{"compound": "BeIBr", "space_group": "Ima2", "method": "PBE+D3(BJ)", "D_calc [g/cm^3]": 3.935, "mean NN distance [Å]": 2.265, "lattice parameter a [Å]": 5.721, "b-axis lattice constant [Å]": 5.878, "c-axis length [Å]": 10.83, "mean interatomic distance between bromine and its 2 nearest neighbouring atoms [Å]": 2.192}
{"compound": "SnMg2GeO6", "space_group": "R3", "system": "Bi dopant on a Sn site, 1 out of 4", "method": "PBEsol", "total spin moment m_s of the cell [Bohr magnetons]": 0.932, "largest atomic spin magnetic moment [Bohr magnetons]": 0.170}
{"compound": "TiZrO4", "space_group": "Cmmm", "measured": "TiZrO4 (orthorhombic, Pbcn): density 5.06 g/cm³", "method": "PBEsol", "lattice parameter a [Å]": 6.641, "b-axis lattice constant [Å]": 6.707, "c-axis length [Å]": 3.108, "D_calc [g/cm^3]": 4.873, "mean NN distance [Å]": 1.986, "mean interatomic distance between titanium and its 6 nearest neighbouring atoms [Å]": 1.980}
{"compound": "C40 NbSi2 (0001) surface", "space_group": "P6422", "system": "4.4 Å thick", "method": "PBEsol", "mean NN distance [Å]": 2.565, "vertical distance between the film's topmost and bottommost nuclei [Å]": 2.300, "minimum interatomic distance [Å]": 2.565}
{"compound": "Ni2KSe2", "space_group": "I4/mmm", "method": "BLYP", "mean density of states in a window of roughly ±0.2 eV centred on E_F [states/eV per atom]": 1.386}
{"compound": "CdZnSSe", "space_group": "P3m1", "system": "Sb substituting for Se (next to 1 Cd and 3 Zn), 1 in 8", "method": "r2SCAN", "remark": "doubtful: the moment doesn't fit the electron count, so bands are partly filled on this k-mesh", "total spin moment m_s of the cell [Bohr magnetons]": 0.556, "largest atomic spin magnetic moment [Bohr magnetons]": 0.140}
{"compound": "monoclinic NaOH", "space_group": "P21/m", "method": "HSE06", "calculated E_gap [eV]": 4.84}
{"compound": "Sn4SiGe3", "space_group": "P3m1", "system": "under +3% of biaxial strain in the (0001) plane (on the ordered crystal's own axes)", "method": "RPBE+D3", "mean density of states in a window of roughly ±0.4 eV centred on E_F [states/eV per atom]": 0.126}
{"compound": "Li5TaO5", "space_group": "C2/m", "system": "neutral Ta-on-Li antisite (site 2 of 3), 33-atom cell, from the pure elements", "method": "PBEsol", "formation energy E_f [eV]": 4.13}
{"compound": "AlGa3P4", "space_group": "P-43m", "method": "CHGNet 0.3.0 (machine-learned potential)", "average volume per atom [Å³ per atom]": 20.8}
{"compound": "CuCs2F6", "space_group": "Fm-3m", "system": "O dopant on a F site, doped with 4.17% oxygen", "method": "PBEsol", "largest atomic spin magnetic moment [Bohr magnetons]": 0.467}
{"compound": "alpha-quartz SiO2 (0001) surface", "space_group": "P3121", "system": "5.5 Å thick", "measured": "SiO2 (quartz, P3121): mean surface energy 0.78 J/m² (powder)", "method": "PBE", "γ_surf [J/m^2]": 2.23}
{"compound": "GaS", "space_group": "P63mc", "system": "two-dimensional crystal, thickness 1 layer", "measured": "GaS (P63/mmc): ionisation energy 6.5 eV (ultraviolet photoemission in ultrahigh vacuum)", "method": "PBE+D3(BJ)", "IP [eV]": 6.32}
{"compound": "NiFeMn (110) surface", "space_group": "I4mm", "system": "5.2 Å thick", "method": "PBE", "remark": "not the ground state", "γ_surf [J/m^2]": 2.15}
{"compound": "Al4P3N", "space_group": "P-43m", "system": "Se dopant on a P site, 1 out of 12", "method": "PBEsol", "remark": "doubtful", "total spin moment m_s of the cell [Bohr magnetons]": 0.002, "largest atomic spin magnetic moment [Bohr magnetons]": 0.000}
{"compound": "NbTaP2O10", "space_group": "P4mm", "method": "SevenNet-l3i5+D3(BJ) (machine-learned potential)", "Voigt–Reuss–Hill shear modulus [GPa]": 61.40, "isotropic Young's modulus in the Voigt–Reuss–Hill (VRH) scheme [GPa]": 157.2, "highest zone-center phonon frequency of the computed cell [cm⁻¹]": 1133, "energy relative to the composition-weighted average of NbPO5 and TaPO5 in their P4/nmm forms [meV per atom]": 1.334, "VRH Poisson's ratio": 0.280, "isotropic aggregate V_P [km/s]": 6.462}